Simulation summary

DFT (r2SCAN) predicts that tetragonal CsZn2P2 (I4/mmm) has a total magnetic moment per atom of 0.00 μB/atom.
DFT (r2SCAN) gives orthorhombic WB (Cmcm) a modulus of rigidity of 169 GPa and a modulus of elasticity of 437 GPa. In experiments on WB (β, orthorhombic Bf CrB-type, Cmcm), the Young's modulus is 608 GPa.
phonons alone in r2SCAN, at 300 K predicts that Ba3Bi4O12 (Im-3m) has a r2SCAN electron mean free path at room temperature of 10.1 nm.
DFT (r2SCAN) predicts that the (101) surface of RbPO3 (P-421c) has a surface energy σ of 0.23 J m⁻².
DFT (r2SCAN) gives Sc4NbP5 (I4/mmm) a compression modulus of 115 GPa.
r2SCAN+U+rVV10 gives trigonal MnV5Cl12 (01-11) (P-3m1) (remark: may be polar) a surface energy σ of 0.64 J m⁻².
DFT (r2SCAN) predicts that triclinic SmHgW2O8 (001) (P-1) has a surface energy σ of 0.45 J m⁻².
anisotropic Eliashberg theory in PBEsol predicts that monoclinic Pd5BH4 (C2/m) has a Tc (aniso. Eliashberg) of 0.5 K.
r2SCAN+U gives orthorhombic CuFeO2 (Pna2_1) a cell volume per atom of 11.9 Å3/atom. When CuFeO2 (R-3m) is measured, the volume is 11.41 Å³/atom (diffraction).
r2SCAN+U gives rhombohedral Ni4MnO5 (R-3m) a ΔHf of -1.38 eV/atom.
hybrid DFT (HSE06) predicts that tetragonal TlCuCd2Sb2Se4S2 (I-4) has a calculated smallest direct gap of 1.98 eV.
DFT (PBEsol) gives trigonal ScMg7N2 (P-3m1) a total magnetic moment per atom of 0.00 μB/atom.